Simulation summary

PBEsol with the coupling to phonons gives Cd$_2$La (P6/mmm) a Sommerfeld constant γ of 8.92 mJ/(mol K²). r2SCAN+D4 predicts that CuI (P3m1) has a mean atomic volume of 26.5 Å^3/atom. Measurements on CuI (F-43m) find a volume of 29.08 Å³/atom (diffraction). at 0 K, r2SCAN+rVV10 predicts that AgLaGeS$_4$ (Ama2) has a largest linear electro-optic coefficient at constant strain of 5.32 pm/V, a clamped n³r along the optimal direction of 93.3 pm/V and a maximum ratio of clamped n³r to the dielectric constant in the field direction of 6.98 pm/V. DFT (PBE) gives hexagonal Laves phase Mg$_2$Ca a formation energy per atom of -0.12 eV/atom. In the lab, Mg2Ca (P63/mmc) shows a formation enthalpy of -40.2 kJ/mol (Laves phase, 298 K, Sn solution calorimetry). DFT (r2SCAN) gives CdPdMoTi$_2$ (I4mm) a formation energy per atom of -0.34 eV/atom. the Bethe-Salpeter equation for an X-ray absorption spectrum (on r2SCAN's bands) predicts that NH$_4$Br phase IV has a BSE absorption cross-section at the first N K-edge peak of 11.964 Mb. DFT (r2SCAN) gives Y2MgRu2 (Immm) a width of the energy window where the principal components of Re ε differ in sign of 0.00 eV, a CIELAB chroma of 5, a L* of 77, a red–green coordinate a* of 4, a color coordinate b* of -2 and a lowest principal plasma energy of 2.90 eV. perturbation theory (r2SCAN) predicts that BeICl (P4$_2$/nmc) (temperature: 300, bands: hse06, carriers: holes, doping: 19) has an ion-clamped dielectric constant passed to AMSET of 3.4.